Calculated properties

Calculations on Tb3Fe5O12 (#230) with vdW-DF-cx (remark: 4f moments left out) yield a magnetic moment of 0.2 Bohr magnetons per atom. In the lab, it shows a saturation moment per atom of 0.91 μB (garnet).

Calculations on CoCO3 (R-3c) with LAK (remark: in its own antiferromagnetic order) yield a magnetic moment of 0.0 Bohr magnetons per atom.

With rev-vdW-DF2, we obtain for Sm2Mn3Sb4S12 (#12) (remark: in its own antiferromagnetic order; 4f moments left out) a magnetic moment of 0.0 Bohr magnetons per atom.

Calculations on BaV6O11 (#194) with LDA yield a magnetic moment of 0.3 Bohr magnetons per atom.

Calculations on Ba2GdNbO6 double perovskite (#87) with PBEsol yield a magnetic moment of 0.7 Bohr magnetons per atom.

Calculations on alpha-MnS with B3LYP (remark: in its own antiferromagnetic order) yield a magnetic moment of 0.0 Bohr magnetons per atom.

With vdW-DF3-opt2, we obtain for K2Mn(SO4)2·2H2O (#2) (remark: in its own antiferromagnetic order) a magnetic moment of 0.0 Bohr magnetons per atom.

Calculations on natalyite (NaVSi2O6) with LDA yield a magnetic moment of 0.2 Bohr magnetons per atom.

With rev-vdW-DF2, we obtain for Pd2Si (#189) a magnetic moment of 0.0 Bohr magnetons per atom.

Calculations on double perovskite Sr2YbNbO6 with r2SCAN (remark: in its own antiferromagnetic order) yield a magnetic moment of 0.0 Bohr magnetons per atom.

Calculations on A15 Ti3Ir with PBE+D3 yield a magnetic moment of 0.0 Bohr magnetons per atom.

With r2SCAN+D4, we obtain for MnGa4 (Im-3m) (remark: in its own antiferromagnetic order) a magnetic moment of 0.0 Bohr magnetons per atom.

Calculations on HoMnO3 (#185) with r2SCAN+D4 (remark: 4f moments left out) yield a magnetic moment of 0.3 Bohr magnetons per atom.

With LAK, we obtain for Cr23C6 (#225) a magnetic moment of 0.2 Bohr magnetons per atom.

Calculations on TlCr5Se8 (#12) with B3LYP yield a magnetic moment of 1.1 Bohr magnetons per atom.

With HSE06, we obtain for wolframite-type MnMoO4 (remark: in its own antiferromagnetic order) a magnetic moment of 0.0 Bohr magnetons per atom.

With PBE+U, we obtain for olivine LiMnPO4 (remark: in its own antiferromagnetic order) a magnetic moment of 0.0 Bohr magnetons per atom.

With r2SCAN+rVV10, we obtain for CeTe3 (#63) (remark: in its own antiferromagnetic order) a magnetic moment of 0.0 Bohr magnetons per atom.

Calculations on 9R-BaRuO3 with vdW-DF3-opt2 (remark: in its own antiferromagnetic order) yield a magnetic moment of 0.0 Bohr magnetons per atom. As measured, BaRuO3 (3C cubic perovskite, Pm-3m) has a saturation moment per atom of 0.16 μB.

Calculations on cubic Laves phase LaRu2 with r2SCANh yield a magnetic moment of 0.6 Bohr magnetons per atom.

Calculations on cubanite (CuFe2S3) (#62) with PBE+U (remark: in its own antiferromagnetic order) yield a magnetic moment of 0.0 Bohr magnetons per atom.

Calculations on CdI2-type CoI2 with BEEF-vdW (remark: in its own antiferromagnetic order) yield a magnetic moment of 0.0 Bohr magnetons per atom.

With optB88-vdW, we obtain for half-Heusler TiCoSb (F-43m) a magnetic moment of 0.0 Bohr magnetons per atom.

With BLYP, we obtain for spinel MgCr2O4 (remark: in its own antiferromagnetic order) a magnetic moment of 0.0 Bohr magnetons per atom.

With LDA, we obtain for BaCoF4 (Cmc21) (remark: in its own antiferromagnetic order) a magnetic moment of 0.0 Bohr magnetons per atom.

With PBE, we obtain for orthorhombic DyFeO3 (remark: in its own antiferromagnetic order; 4f moments left out) a magnetic moment of 0.0 Bohr magnetons per atom.

With PBE+D3, we obtain for B2 ZrCo (Pm-3m) (remark: in its own antiferromagnetic order) a magnetic moment of 0.0 Bohr magnetons per atom.

With BLYP, we obtain for inverse Heusler Fe2CoGa a magnetic moment of 1.4 Bohr magnetons per atom. Experimentally, Fe2CoGa (L2_1, Fm-3m) has a saturation moment per atom of 1.27 μB.

With PBEsol, we obtain for H-phase Ti2AlC a magnetic moment of 0.0 Bohr magnetons per atom.

With revTPSS, we obtain for PbO-type FeTe a magnetic moment of 1.0 Bohr magnetons per atom.

Calculations on rock-salt EuSe (#225) with r2SCAN0 (remark: in its own antiferromagnetic order) yield a magnetic moment of 0.0 Bohr magnetons per atom. Measurements on it find a saturation moment per atom of 3.35 μB (powder, saturation magnetization extrapolated to 0 K).

Calculations on tetragonal Mo2N with rev-vdW-DF2 yield a magnetic moment of 0.0 Bohr magnetons per atom.